Q: What does r2SCAN+rVV10 give for NaPbI3 (#156)?
A: The volume is 39.5 Å³/atom.

Task: estimate the PBEsol result for Si: silicon with 1 B and 1 F added, and 3 Si removed, in charge state −1, structure 28bc4c.
Answer: energy relative to the initial configuration -0.47 eV

Q: What does DFT-PBEsol give for ⅔ F + ⅓ Cl on the Si face of 3C-SiC(111) at +2.5% strain?
A: The E_graft is -0.963 eV per site.

Task: estimate the hybrid DFT (HSE06) result for VO(AsO4) (P4/n).
Answer: calculated E_g (direct) 3.89 eV

As measured, SrCrO4 (P21/c) has a band gap of 2.44 eV (powder, UV-visible diffuse reflectance).
Task: estimate the hybrid DFT (HSE06) result for SrCrO4 (#11).
Answer: calculated E_gap 3.96 eV

Task: estimate the r2SCAN+rVV10 result for LiBiMgCl6 (#146) (gap: HSE06, wavelength: 589, thickness: 500).
Answer: calculated Kane energy at the minimum direct band gap 0.75 eV

Task: estimate the DFT (r2SCAN) result for Pb3O2Se (C2/m).
Answer: ρ_calc 7.34 g/cm3, energy relative to the most stable decomposition products 64 meV/atom and cohesive energy of the solid 3.75 eV/atom

Q: What does r2SCAN+rVV10 give for Na4MgGe2Se6 (#5)?
A: The magnetic moment is 0.00 μB/atom.

Q: What does LDA give for diamond (111) terminated with 2/3 F and 1/3 OH (remark: counted from the hydrogen-terminated face)?
A: The additional surface stress is -3.86 N/m.

Q: What does DFT (r2SCAN) give for NaVO3·H2O (#33)?
A: The volume is 11.2 Å³/atom.

Q: What does HSE06+D3 give for KLiNb2O6 (#99)?
A: The formation energy from the elements is -2.58 eV/atom.

Q: What does DFT (r2SCAN) give for TiRhAs (Pnma)?
A: The ρ_calc is 8.36 g/cm3, the energy relative to the most stable decomposition products is 53 meV/atom, the cohesive energy of the solid is 5.29 eV/atom and the electronic density of states at the Fermi level N(E_F) is 0.14 per eV per atom.